DFT (r2SCAN) gives the calcium platinum germanide Ca$_4$PtGe$_3$ (space group No. 44) an E$_f$ of -0.82 eV per atom. DFT (r2SCAN) gives the copper telluride CuTe (space group No. 160) (no spin) an E$_f$ of -0.06 eV per atom. Measurements on CuTe (Pmmn) find a formation enthalpy of -23.19 kJ/mol (powder, 298 K, high-speed emf).